The (11-20) surface of Si2CGe (P3m1) (8.6 Å film) was studied in DFT-r2SCAN (remark: doubtful: it includes the strain energy of another functional's geometry), where its surface energy γ equals 0.37 J/m2. A Li_i^{0} center in copper aluminum ditelluride (CuAlTe2) (R3m) (cell size N_atoms = 28) was studied in RPBE, where its DOS within ~0.4 eV of E_F equals 0.155 states/eV per atom. cubic antiperovskite trisodium oxybromide was studied in DFT-HSE06, where its calculated largest eigenvalue gap in the neighborhood of the Fermi level equals 3.253 eV and its calculated electronic gap between occupied and empty levels equals 3.253 eV. The (110) surface of fluorite-type LaH2 (Fm-3m) (9.9 Å film) was studied in DFT-r2SCAN, where its DOS within ~0.2 eV of E_F equals 0.300 states/eV per atom. Pd2GaSb (Pmn21) was studied in MACE-MPA-0 (machine-learned potential), where its volume per atom equals 18.2 Å³/atom. TiSn3O8 (R-3) was studied in LAK, where its calculated electronic band gap equals 2.60 eV. Within PET-MAD-S 1.6 (machine-learned potential), the (10-10) facet of wurtzite copper(I) chloride (9.9 Å thick layer) is found to have a surface energy γ of -0.04 J/m2. As measured, Sb4Se3S3 (alloy, Pnma) has a band gap of 1.33 eV (nanostructure, optical absorption). Sb4Se3S3 (Pmn21) was studied in HSE06@PBE, where its calculated electronic band gap equals 1.35 eV. W4SnMo3S16 (P-6m2) was studied in PET-MAD-S 1.6 (machine-learned potential) (remark: doubtful: it includes the strain energy of another functional's geometry), where its E_form equals -0.78 eV atom⁻¹. In experiments on bulk GeBi2Te4 (R-3m), the band gap is 0.18 eV. An atomically thin sheet of GeBi2Te4 (R3m) (layer count 1) was studied in DFT (LDA), where its calculated electronic band gap equals 0.43 eV. When bulk Th (Fm-3m) is measured, the band gap is 0 eV (a metal, no gap). Within r2SCAN+SOC, the (110) surface of Th (Fm-3m) (10.5 Å film) is found to have a calculated electronic band gap of 0.00 eV. The (100) facet of RuCuAg (I4mm) (3.9 Å thick layer) was studied in DFT-PBEsol, where its DOS within ~0.2 eV of E_F equals 1.337 states/eV per atom. Within DFT-PBE, the (100) surface of Sr2HfTiO6 (I4/m) (11.3 Å film) is found to have a valence band maximum below the vacuum level of 6.09 eV. Within DFT (LDA), a sheet of Janus SnSSe (P3m1) (1 layer) is found to have a calculated lowest direct band-gap energy E_dir of 1.312 eV. Within DFT-PBE, Cs2LiGaHF5 (Cm) is found to have a volume per atom of 18.3 Å³/atom. TiTa2NbAl12 (Pmmm) was studied in DFT-PBE, where its unit-cell parameter a equals 3.850 Å, its lattice parameter b equals 7.703 Å and its unit-cell parameter c equals 8.609 Å. A Ge_i^{0} center in Si4GeC3 (P-43m) (cell size N_atoms = 32) was studied in DFT-PBEsol, where its DOS within ~0.4 eV of E_F equals 0.102 states/eV per atom. In experiments on undoped ZrO2 (phase not stated), the band gap is 5.68 eV. A V_O^{0} center in rutile-type zirconia (P42/mnm) (cell size N_atoms = 24) was studied in HSE06@PBE, where its calculated largest eigenvalue gap in the neighborhood of the Fermi level equals 3.654 eV and its calculated electronic gap between occupied and empty levels equals 1.584 eV. A N_C center in beta-silicon carbide (doped with 12.5% nitrogen) was studied in DFT-PBEsol, where its unit-cell parameter a equals 4.338 Å, its average bond length at the dopant site (4 nearest neighbors) equals 1.916 Å and its ΔV/V (per-atom volumes) equals -1.470 %. Pt2ZnHgSi4 (P-3m1) was studied in SevenNet-l3i5 (machine-learned potential), where its volume per atom equals 18.6 Å³/atom. A Ni_Co^{0} center in NiCoSi4 (R-3m) (cell size N_atoms = 24) was studied in SCAN, where its DOS within ~0.4 eV of E_F equals 0.166 states/eV per atom. Within PET-OMat-S (machine-learned potential), a Ge_Sb center (next to 1 Cu and 3 Mg) in SrMgCuSb2 (P3m1) (1 in every 12 substituted) is found to have a ΔE_sub of 0.94 eV. Within DFT-PBE, the (100) facet of ZrTaIr2Si2 (Pmn21) (3.9 Å thick layer) is found to have a DOS within ~0.2 eV of E_F of 0.705 states/eV per atom. The (001) facet of B1 sodium hydride (21.5 Å thick layer) was studied in DFT-r2SCAN, where its valence band maximum below the vacuum level equals 4.42 eV. MnFePdNi (P4mm) was studied in DFT-PBEsol, where its total magnetic moment per atom equals 1.85 μB per atom. Within DFT-PBE, the (0001) surface of FeCo2 (P-3m1) (6.2 Å film) is found to have a total magnetic moment per atom of 2.03 μB per atom. Measurements on bulk MgTe (β, wurtzite, P63mc) find a band gap of 3.49 eV (direct). The (10-10) facet of wurtzite magnesium telluride (4.0 Å thick layer) was studied in HSE06@PBE, where its calculated electronic band gap equals 3.65 eV. Experiment gives SrZn2As2 (P-3m1) a = 4.223, c = 7.268 Å (powder X-ray diffraction). Within DFT-PBEsol, SrZn2As2 (P-3m1) is found to have a unit-cell parameter a of 4.188 Å, a unit-cell parameter c of 7.192 Å, a crystal density of 5.597 g cm⁻³, an avg. NN distance r_NN of 2.639 Å and an average bond length from As to its 4 closest atoms of 2.538 Å. As measured, CdTe (F-43m) has an electron affinity of 4.28 eV. The (10-10) facet of wurtzite cadmium telluride (7.9 Å thick layer) was studied in RPBE+D3, where its electron affinity equals 3.66 eV. A (001)-oriented film of titanium disilicide (TiSi2) (≈7 Å thick, Si → Mo substitution at the outermost Si sites) was studied in PBE+rVV10L, where its DOS within ~0.2 eV of E_F equals 0.743 states/eV per atom. The (11-20) facet of HgZn4Se3Te2 (R3m) (8.3 Å thick layer) was studied in DFT-r2SCAN, where its surface energy γ equals 0.21 J/m2. Within r2SCAN+D3(BJ)-ATM, a P_O center (next to 2 Cd and 4 Mg) in Mg2CdZnO4 (P4/mmm) (1 in every 16 substituted) (remark: doubtful) is found to have a total magnetic moment per cell of 0.259 Bohr magnetons and a largest local magnetic moment (spin contribution) of 0.057 Bohr magnetons.